DFT results

[DFT (PBE)] AlIr in P63/mmc: crystallographic density Dx = 11.39 g/cm³, average distance from each atom to its closest neighbor = 2.519 Å, lattice parameter a = 3.531 Å, lattice constant c = 5.917 Å, average Al-site bond length (6 nearest neighbors) = 2.519 Å [lab value: AlIr (Pm-3m): density 13.709 g/cm³ (X-ray)]
[PET-OMat-S (machine-learned potential)] ordered Ga0.6Al0.4As0.4Sb0.6 in Cm: mean atomic volume = 27.4 Å3/atom
[r2SCAN meta-GGA] BiZnCu6 in Pmm2, -1% biaxial strain in the (010) plane: largest Cu–ligand distance in the first coordination shell = 3.328 Å, perpendicular strain ε⊥ along the (010) normal = 1.935 %
[DFT-LDA] Pb4SnSe5 in I4/mmm, +1.6% biaxial strain in the (001) plane: theoretical Eg = 0.00 eV
[WC] NbW2TiSi4 in Pmm2: density of states within about 0.2 eV of the Fermi energy = 0.484 states/eV per atom
[revPBE] AlYSc2N4 in C2/m: electron band mass = 0.30 m_e
[DFT (PBEsol)] alpha-tellurium dioxide in P41212, -1.2% uniaxial strain along [110] (remark: doubtful): average distance from each atom to its closest neighbor = 1.920 Å, minimum first-shell distance around O = 1.920 Å
[DFT (PBEsol)] AlYIn2N4 in Ama2 (remark: doubtful: it relaxed to a cell whose proportions differ from the given one's by over 8%): mean atomic volume = 14.6 Å3/atom
[revPBE+D3(BJ)] SnAlLi5Ag in R3m, -2.4% uniaxial strain along [0001]: density of states within about 0.2 eV of the Fermi energy = 0.312 states/eV per atom
[DFT (PBEsol)] VTiSi2 in Pmmm, on the lattice of HfTiSi2: theoretical Eg = 0.00 eV
[PET-OMat-S (machine-learned potential)] wurtzite mercury telluride: shear modulus (VRH average) = 13.23 GPa, Young's modulus (Voigt–Reuss–Hill average) = 34.84 GPa, elastic tensor component C11 = 50.64 GPa, elastic tensor component C12 = 26.16 GPa, elastic tensor component C13 = 18.07 GPa, elastic tensor component C33 = 59.47 GPa [lab value: HgTe (F-43m): shear modulus 14.7 GPa, Young's modulus 39.4 GPa (290 K, Hill average from single-crystal stiffnesses)]
[DFT (PBEsol)] ordered AlP0.25Sb0.75 in Pmm2: electron band mass = 0.21 m_e
[rev-vdW-DF2] ReNbS2Se2 in P3m1: density of states within about 0.2 eV of the Fermi energy = 0.787 states/eV per atom, maximum local spin moment = 0.000 μB
[DFT (PBEsol)] Sr4AuInN2 in Amm2: mean atomic volume = 24.1 Å3/atom
[PBE+D3(BJ)] ordered W0.5Mo0.5O2 in Cm, at 3 GPa: lattice parameter a = 9.746 Å, cell length b = 2.815 Å, lattice constant c = 4.875 Å, crystallographic density Dx = 8.659 g/cm³, average distance from each atom to its closest neighbor = 2.031 Å, minimum first-shell distance around Mo = 2.040 Å
[LAK] GaIn2Se2S, 2D sheet: theoretical Eg = 2.40 eV